optB88-vdW gives Ta2W3Nb in No. 35 an enthalpy of formation of -0.02 eV/atom. HSE06 gives ruthenium monosilicide in No. 216 (remark: doubtful: the step to a band edge, which was taken from another method's bands, may not hold here) a theoretical minimum direct band gap of 0.558 eV. Experimentally, RuSi (P213) has a band gap of 0.26 eV (electrical transport). PBE gives ordered Ba0.5Sr0.5TiO3 in No. 25 an enthalpy of formation of -3.12 eV/atom. SevenNet-0 (machine-learned potential) gives AgNiAl3 in P3m1 (remark: without LO-TO splitting) a highest phonon wavenumber at q = 0 (without LO–TO splitting) of 343 cm-1. PBEsol predicts that Au2PdIn in No. 123 ((001) biaxial strain, ε∥ = -3%, ε⊥ = 0) has an average nearest-neighbour interatomic distance of 2.793 Å, a shortest In–neighbor distance in the first coordination shell of 2.793 Å and a longest In bond length in the first coordination shell of 2.849 Å. r²SCAN gives a nanosheet of Sb2Se2Te a theoretical minimum direct band gap of 1.112 eV. PBEsol predicts that TiNiTl in No. 189 has a density of 10.82 g/cm³, an average nearest-neighbour interatomic distance of 2.644 Å, an a-axis lattice constant of 7.238 Å, a c of 3.156 Å and an avg. NN distance at the Tl site (4 neighbors) of 2.600 Å. MACE-MPA-0 (machine-learned potential) gives Sc3AlN4 in C2/m a volume per atom of 10.8 Å³ per atom. PBE gives B2 AuMg in Pm-3m (+1.2% uniaxial strain along [001]) a density of 10.18 g/cm³, an average nearest-neighbour interatomic distance of 2.863 Å, a shortest Au–neighbor distance in the first coordination shell of 2.863 Å, a longest Au bond length in the first coordination shell of 2.863 Å and a strain averaged over the two transverse directions of -0.498 %. PBE+D3(BJ) predicts that Hf2Sn2Se3S5 in Cm (+3% shear strain between [010] and [100]) has an average nearest-neighbour interatomic distance of 2.574 Å, a shortest Se–neighbor distance in the first coordination shell of 2.645 Å and a longest Se bond length in the first coordination shell of 2.741 Å. AM05 predicts that CuIn2SnO6 in No. 187 has a near-Fermi-level density of states (DOS, window half-width ≈ 0.2 eV) of 0.241 states/eV per atom, a DOS spin polarization near EF of 55.85 % and a highest spin moment of any atom of 0.570 μ_B. PBE predicts that lead scandium niobate in No. 123 has a theoretical bandgap of 1.49 eV. Experimentally, Pb2ScNbO6 (alloy, Pm-3m) has a band gap of 3.2 eV (optical absorption edge). r²SCAN gives Ti2W3 in No. 12 a near-Fermi-level density of states (DOS, window half-width ≈ 0.2 eV) of 1.017 states/eV per atom. SevenNet-l3i5 (machine-learned potential) gives NbSe2F in Amm2 an enthalpy of formation of -1.11 eV/atom. LDA predicts that MgCoO2 in No. 47 ((100) biaxial strain, ε = -2%) (remark: doubtful) has a near-Fermi-level density of states (DOS, window half-width ≈ 0.4 eV) of 0.813 states/eV per atom. r²SCAN gives ZrNbN2 in P-1 a volume per atom of 11.3 Å³ per atom. PBEsol predicts that ReNiBi in No. 216 (remark: doubtful: differences from other cells or methods may come from unequal k-meshes, smearings or other settings; without LO-TO splitting) has a highest phonon wavenumber at q = 0 (without LO–TO splitting) of 197 cm-1. PBE gives CsLiNb2Se6 in R32 a theoretical bandgap of 0.00 eV. rev-vdW-DF2 predicts that BiFeO3 in P4mm (+1.5% biaxial strain in the (001) plane) has a highest spin moment of any atom of 3.671 μ_B, an energy difference ΔE with respect to the unstrained lattice of 3.399 meV atom⁻¹ and an average in-plane normal stress (+ tensile, − compressive) of 2.824 GPa. As measured, unstrained BiFeO3 (R3c) has an ordered moment of 3.75 μB (for Fe). PBEsol predicts that a nanosheet of HfSn3Se6S2 (in-plane εxx = εyy = +1.5%) has an average nearest-neighbour interatomic distance of 2.654 Å, a vertical distance between the top and bottom atoms of 3.180 Å, a shortest Sn–neighbor distance in the first coordination shell of 2.629 Å and a longest Sn bond length in the first coordination shell of 2.719 Å. r²SCAN+D4 predicts that KCdSb in No. 129 has a GH of 14.00 GPa, an isotropic Young's modulus in the Voigt–Reuss–Hill (VRH) scheme of 35.72 GPa, an elastic stiffness coefficient c11 of 56.25 GPa, an elastic stiffness coefficient c12 of 12.38 GPa, an elastic stiffness coefficient c13 of 15.72 GPa and an elastic stiffness coefficient c33 of 40.49 GPa. GFN1-xTB (tight binding) gives ordered Ga0.75Al0.25As in No. 115 ((001) biaxial strain, ε∥ = +2%, ε⊥ = 0) an energy difference ΔE with respect to the unstrained lattice of 6.651 meV atom⁻¹ and an average in-plane normal stress (+ tensile, − compressive) of 2.242 GPa. PBE predicts that Fe3SSe2 in P-6m2 (-2.4% uniaxial strain along [1-100], other dimensions held) has an average nearest-neighbour interatomic distance of 2.379 Å, a shortest S–neighbor distance in the first coordination shell of 2.343 Å and a longest S bond length in the first coordination shell of 2.483 Å. PBEsol gives paratellurite (tellurium dioxide) ((100) biaxial strain, ε∥ = +3%, ε⊥ = 0) an energy difference ΔE with respect to the unstrained lattice of 6.841 meV atom⁻¹ and an average in-plane normal stress (+ tensile, − compressive) of 2.556 GPa.